Calculations on CdZn₄S₅ [R3m] (+5.4% [0001]/[112̄0] shear strain) with HSE06 yield a calculated Eg (direct) of 2.668 eV, an energy relative to the unstrained structure of 4.777 meV atom⁻¹ and a shearing stress of 1.346 GPa. Measurements on CdZn4S5 (alloy, F-43m) find a band gap of 3.25 eV (film, 190 nm, optical absorption).
With HISS, we obtain for Ba₂IrZnN [P4/mmm] a lowest q = 0 optical phonon frequency ν_opt (minus sign if imaginary) of 33.65 cm-1.
Calculations on Na₂HfF₆ (sodium hexafluorohafnate) [P6̄2m] with BLYP (remark: doubtful) yield a mh* (harmonic average over directions) of 6.260 m₀.
Calculations on Sr4As2BrI [R-3m] with HSE06 yield a calculated Eg (direct) of 2.221 eV.